Computed values

compound & space group & system & functional & remark & result & experiment \\
\hline
α-quartz GeO$_{2}$ & P3$_{1}$21 & - & GGA-PBE & - & volume per atom 14.2 Å^3/atom & volume = 13.53 Å³/atom (diffraction) \\
1T-TiSe$_{2}$ & P$\bar{3}$m1 & +0.75% biaxial strain in the (0001) plane & DFT-LDA & - & volume per atom 20.3 Å^3/atom & unstrained TiSe2 (P-3m1): volume = 21.80 Å³/atom (diffraction) \\
SnSi3O8 & P3 & +3% biaxial strain in the (0001) plane & GGA-PBEsol & - & ε$_{⊥}$ (normal to the (0001) plane) -1.069 % & - \\
orthorhombic PtSi & - & - & revTPSS & - & density of states within about 0.4 eV of the Fermi energy 0.255 states/eV per atom & - \\
cubic CuAlCr$_{4}$S$_{8}$ & F$\bar{4}$3m & -1% biaxial strain in the (111) plane & MACE-MPA-0 (machine-learned potential) & - & energy difference ΔE with respect to the unstrained lattice 1.825 meV/atom; mean in-plane normal stress in the tension-positive convention -1.672 GPa & - \\
cubic PtCu$_{3}$ & Pm$\bar{3}$m & - & r²SCAN & - & volume per atom 12.5 Å^3/atom & - \\
rhombohedral BiSb$_{3}$Se$_{3}$Te$_{3}$ & R3m & - & DFT-LDA & - & volume per atom 28.9 Å^3/atom & - \\
InScS$_{3}$ & - & two-dimensional crystal & HSEsol & - & ionisation energy 7.12 eV & - \\
tetragonal MgSn$_{4}$SeTe$_{4}$ & I4mm & - & PET-MAD-S 1.6 (machine-learned potential) & - & ΔH$_{f}$ -0.43 eV/atom & - \\
hexagonal ZnS & P6$_{3}$mc & on the lattice of ZnSe & GGA-PBEsol & - & nearest-neighbor distance averaged over all atoms 2.439 Å; average distance from the S site to its 4 nearest neighbors 2.443 Å & - \\
tetragonal Ge$_{2}$SiN$_{4}$ & I$\bar{4}$2d & -1.5% biaxial strain in the (100) plane & HSE06@PBE & - & calculated electronic band gap 4.23 eV & - \\
tetragonal CoCuAl$_{2}$ & P4/mmm & - & GGA-PBE & - & density of states within about 0.2 eV of the Fermi energy 0.531 states/eV per atom; Fermi velocity averaged over the Fermi surface 4.572 10⁵ m/s; Hill-averaged shear modulus G$_{H}$ 63.87 GPa; E$_{VRH}$ 167.8 GPa; elastic stiffness c11 276.2 GPa; elastic stiffness c12 47.05 GPa & - \\
tetragonal VSiO$_{4}$ & I4$_{1}$md & - & GGA-PBEsol & - & density 4.535 g cm⁻³; nearest-neighbor distance averaged over all atoms 1.778 Å; lattice constant a 6.046 Å; c-axis lattice parameter 5.731 Å; average distance from the V site to its 6 nearest neighbors 1.917 Å & - \\
Sc5InN6 & P2/m & +1% uniaxial strain along [010] & GGA-PBE & - & m$_{e}$* 0.29 m₀ & - \\
Bi2S3 & - & sheet & HSEsol & - & ionisation energy 6.98 eV & - \\
orthorhombic Te$_{3}$MoO$_{12}$ & Pmm2 & - & GGA-PBEsol & - & ΔH$_{f}$ -1.02 eV/atom & - \\
hexagonal MoReSe$_{4}$ & P$\bar{6}$m2 & - & vdW-DF-C09 & - & magnetic moment per atom 0.00 μB/atom & - \\
AuGaSeTe & R3m & - & BLYP & - & volume per atom 31.9 Å^3/atom & - \\
tetragonal ordered Sn$_{0.25}$Si$_{0.25}$Ge$_{0.5}$ & P$\bar{4}$m2 & +1% biaxial strain in the (001) plane & GGA-PBE & - & volume per atom 26.0 Å^3/atom & - \\
TiO$_{2}$(B) & - & - & PBE0 & - & calculated smallest valence-to-conduction band gap at the same k-point 5.342 eV & TiO2 (anatase, I41/amd): smallest direct gap = 3.98 eV (experiment quoted from earlier work) \\
TaMoTe$_{4}$ & - & two-dimensional crystal & GGA-PBEsol & doubtful: it includes the strain energy of another functional's geometry & ΔH$_{f}$ -0.27 eV/atom & - \\
orthorhombic KLiTa$_{2}$O$_{6}$ & Pmm2 & - & LAK & doubtful & directional harmonic mean hole mass ⟨1/m$_{h}$*⟩⁻¹ 1.706 m₀ & - \\
MoSTe & - & two-dimensional crystal & GGA-PBEsol & doubtful & E$_{vac}$ − E$_{CBM}$ 3.40 eV & - \\
RuAl & Pm-3m & on the lattice of NiAl & GGA-PBEsol & - & B$_{0}$ 354 GPa & unstrained RuAl (Pm-3m): bulk modulus = 208 GPa (polycrystal, experimental column of Table 8) \\
monoclinic Ir$_{4}$Ni$_{4}$Ge$_{3}$Si$_{5}$ & Pm & +1.8% shear strain between [100] and [001] & PET-OMat-S (machine-learned potential) & - & energy difference ΔE with respect to the unstrained lattice 1.355 meV/atom; tangential stress 1.748 GPa & - \\
tetragonal Ba$_{2}$SnZrO$_{6}$ & P4/mmm & - & GGA-PBEsol & doubtful & calculated smallest valence-to-conduction band gap at the same k-point 3.611 eV & BaZr0.5Sn0.5O3 (alloy, Pm-3m): band gap = 4.2 eV (UV-vis diffuse reflectance at room temperature) \\
hexagonal MoSeTe & P$\bar{6}$m2 & +1.5% biaxial strain in the (0001) plane & DFT-LDA & - & volume per atom 22.7 Å^3/atom & - \\
monoclinic ordered WSe$_{1.25}$Te$_{0.75}$ & Cm & - & SevenNet-0+D3(BJ) (machine-learned potential) & without LO-TO splitting & maximum zone-center phonon frequency (no LO-TO splitting) 275 cm-1 & - \\
h-BN & - & - & optB88-vdW & doubtful & directional harmonic mean hole mass ⟨1/m$_{h}$*⟩⁻¹ 0.957 m₀ & - \\
monoclinic IrPd$_{2}$NiSi$_{4}$ & Pm & - & GGA-PBEsol & - & density of states within about 0.2 eV of the Fermi energy 0.230 states/eV per atom & - \\
SnSiO4 & P-6m2 & - & GGA-PBEsol & - & volume per atom 22.4 Å^3/atom & - \\
trigonal ordered Ga$_{0.5}$Al$_{0.5}$N & P3m1 & +1.5% biaxial strain in the (11-20) plane & GGA-PBE & - & ε$_{s}$ 10.0 & - \\